DFT results

Crystal, Space group, Case, Functional, Remark, Result, expt.
cubic lanthanum yttrium oxide (La₃YO), Pm-3m, at 0.5 GPa, PBEsol, -, volume per atom 26.2 Å^3/atom, -
rhombohedral Mn₄HgSTe₄, R3m, -, MACE-MPA-0 (machine-learned potential), not the ground state, stiffness matrix element C44 10.36 GPa; polycrystalline Poisson's ratio ν (Hill average) 0.348; polycrystalline longitudinal elastic wave velocity v_l 3.290 km s⁻¹; transverse sound velocity v_t of the polycrystalline aggregate 1.587 km s⁻¹; Debye temperature from elastic constants 167.8 K, -
trigonal silver aluminum sulfide (AgAlS₂), P3m1, -, HSE06, -, volume per atom 18.4 Å^3/atom, volume = 18.14 Å³/atom (diffraction)
KSrTlCl6, P312, -, MACE-MPA-0 (machine-learned potential), without LO-TO splitting, top zone-centre optical mode 232 cm-1, -
trigonal potassium sodium silver selenide (KNaAg₂Se₂), P-3m1, -, TPSSh, -, calculated VBM–CBM gap 0.71 eV, -
tetragonal lanthanum zinc germanide (LaZnGe₃), I-4m2, -, PBEsol, without LO-TO splitting, top zone-centre optical mode 187 cm-1, -
RbK2ScCl6, R-3, -, TASK, doubtful, harmonic mean of the directional hole effective masses 8.141 m_e, -
tetragonal gallium vanadium oxide (GaVO₄), I-4, -, SCAN, doubtful: it includes the strain energy of another functional's geometry, formation energy -2.33 eV atom⁻¹, -
tetragonal intermetallic Ru₂Al₃, I4/mmm, +1.12% shear strain between [100] and [001], r²SCAN, -, mean distance to the closest neighbouring atom 2.533 Å; shortest Al–neighbor distance in the first coordination shell 2.507 Å; longest Al bond length in the first coordination shell 3.078 Å, -
tetragonal intermetallic Ni₂CuAl, P4/mmm, -, r2SCAN-L, -, volume per atom 11.4 Å^3/atom, -
cubic intermetallic RbSrMg₄, F-43m, -, r²SCAN, -, calculated density 2.221 g/cc; mean distance to the closest neighbouring atom 3.460 Å; a-axis lattice constant 9.315 Å; average distance from the Rb site to its 16 nearest neighbors 3.907 Å, -
BaMgAsF, P4/nmm, -, LDA, -, calculated VBM–CBM gap 1.46 eV, -
monoclinic radium barium strontium selenide (RaBaSrSe₃), C2/m, -, PBEsol, doubtful: it relaxed to a cell whose proportions differ from the given one's by over 8%, volume per atom 34.4 Å^3/atom, -
B8 AlAs, -, -, r2SCAN+D3(BJ), -, electronic DOS in a window of about ±0.2 eV centered on the Fermi energy 0.155 states/eV per atom; ⟨v_F⟩ 7.169 10⁵ m/s, -
SnGeSe4, C2/m, -0.75% biaxial strain in the (100) plane, LDA, -, volume per atom 23.0 Å^3/atom, -
monoclinic intermetallic IrCu₂, C2/m, -, r²SCAN, -, calculated density 14.09 g/cc; mean distance to the closest neighbouring atom 2.567 Å; a-axis lattice constant 8.180 Å; unit cell dimension b 3.729 Å; length of lattice vector c 5.172 Å; β (conventional cell) 107.4 deg, -